First-principles data

Task: estimate the r2SCAN result for cubic Mg₂RuH₆ (Fm3̄m).
Answer: density 3.59 g/cm³, energy above competing phases -94 meV/atom and cohesive energy 3.04 eV/atom

Q: What does r2SCAN give for orthorhombic KZn₄P₃ (Cmcm)?
A: The shear modulus is 37 GPa and the Young's modulus is 92 GPa.

Task: estimate the r2SCAN result for orthorhombic NaCaCuSi (Pmmn).
Answer: volume 21 Å³/atom

Task: estimate the r²SCAN+rVV10 result for monoclinic Y₂O₂(O₂) (C2/m).
Answer: volume 13 Å³/atom
Experimentally, Y2O2(O2) (P21/c) has a volume of 17.16 Å³/atom (diffraction).

Task: estimate the DD-r²SCANH with spin-orbit coupling result for tetragonal ordered InSb₀.₂₅As₀.₂₅P₀.₅ (I4̄2m).
Answer: calculated band gap 0.6 eV

Q: What does r2SCAN give for orthorhombic MgZnSiO₄ (I2₁2₁2₁)?
A: The net moment is 0.0 μB/atom.

Q: What does r2SCAN give for cubic ZrTaC₂ (Fd3̄m)?
A: The elongation of the equilibrium shape is 1, the flatness of the equilibrium shape is 1, the mean surface energy of the equilibrium shape is 1.70 J/m² and the formation energy of a 5 nm particle is -0.707 eV per atom.

Task: estimate the r2SCAN result for the (111) surface of orthorhombic LaNiPb₃ (Cmmm) (no spin).
Answer: work function 3.7 eV

Task: estimate the DD-r²SCANH with spin-orbit coupling result for monoclinic ZnP₂O₆ (C2/c).
Answer: excess of the least direct gap over the band gap by DD-r2SCANH 0.00 eV

Q: What does r2SCAN give for RuIr (R-3m)?
A: The energy of formation is 0.0 eV/atom.

Task: estimate the r²SCAN+rVV10 result for Mg3HgSe4 (I-42m).
Answer: net moment 0.0 μB/atom

Task: estimate the r²SCAN+rVV10 result for the (100) surface of triclinic Pt₄Br₇F₉ (P1) (remark: from the mean of two unlike faces).
Answer: semilocal ionisation energy 7.95 eV and semilocal electron affinity 6.46 eV

Task: estimate the HSE06, of the electrons alone, at long wavelengths result for Gd2TiO5 (P21/c).
Answer: birefringence 0.114 and refractive index 1.945

Task: estimate the r2SCAN result for quaternary Heusler MnCoNiSn.
Answer: shear modulus 78 GPa and Young's modulus 201 GPa

Q: What does r²SCAN+rVV10 give for the (001) surface of TaNi2Te2 (Pnma) (no spin)?
A: The work function is 4.5 eV.

Task: estimate the r2SCAN result for the (001) surface of orthorhombic GeV₂O₅ (Cmcm).
Answer: work function 4.7 eV